## Sb₂Te₃ (R-3m)
PET-MAD-S 1.6+D3(BJ) (machine-learned potential) results
isotropic shear modulus μ (Hill approximation): 17.97 GPa
modulus of elasticity (Hill average): 44.74 GPa
c11: 60.89 GPa
c12: 16.70 GPa
c13: 18.66 GPa
c33: 38.61 GPa
experiment: shear modulus 18 GPa (polycrystal, 300 K, resonant ultrasound), Young's modulus 45 GPa (polycrystal, 300 K, resonant ultrasound)

## ScMn₂CrN (P4/mmm)
PET-OMat-S (machine-learned potential) results
isotropic shear modulus μ (Hill approximation): 70.93 GPa
modulus of elasticity (Hill average): 183.7 GPa
c11: 262.5 GPa
c12: 100.6 GPa
c13: 93.86 GPa
c33: 240.8 GPa

## PdRb₂C₂ (P-3m1)
r²SCAN results
isotropic shear modulus μ (Hill approximation): 14.26 GPa
modulus of elasticity (Hill average): 37.61 GPa
c11: 36.80 GPa
c12: 18.21 GPa
c13: 10.31 GPa

## cubic SnBaO₃ (Pm-3m), Pmmm initial structure
MACE-MPA-0+D3(BJ) (machine-learned potential) results
isotropic shear modulus μ (Hill approximation): 87.54 GPa
modulus of elasticity (Hill average): 217.4 GPa
c11: 264.3 GPa
c12: 78.50 GPa
c44: 84.14 GPa
E − E(Pm-3m): 0.00 meV/atom
experiment: shear modulus 99.9 GPa (ceramic, 298 K, 95% dense), Young's modulus 244 GPa (ceramic, 298 K, 95% dense)

## Cd3ZnTe4 (P-43m)
Stillinger-Weber (force field) results
isotropic shear modulus μ (Hill approximation): 20.49 GPa
modulus of elasticity (Hill average): 53.45 GPa
c11: 66.87 GPa
c12: 34.77 GPa
c44: 24.13 GPa
Poisson's ratio (Voigt–Reuss–Hill average): 0.304

## BeCdSSe (P3m1)
MACE-MPA-0 (machine-learned potential) results
isotropic shear modulus μ (Hill approximation): 22.85 GPa
modulus of elasticity (Hill average): 60.58 GPa
c11: 72.29 GPa
c12: 38.64 GPa
c13: 45.18 GPa
c33: 147.2 GPa

## SnSiO₄ (Cc)
GGA-PBE results
isotropic shear modulus μ (Hill approximation): 11.67 GPa
modulus of elasticity (Hill average): 29.46 GPa
Poisson's ratio (Voigt–Reuss–Hill average): 0.263
longitudinal sound velocity vl (polycrystalline): 3.655 km/s
polycrystalline transverse sound velocity: 2.073 km/s

## Al₄Rh (I4/m)
MACE-MPA-0 (machine-learned potential) results
isotropic shear modulus μ (Hill approximation): 33.74 GPa
modulus of elasticity (Hill average): 93.08 GPa
c11: 183.2 GPa
c12: 102.2 GPa
c13: 103.2 GPa
c33: 175.1 GPa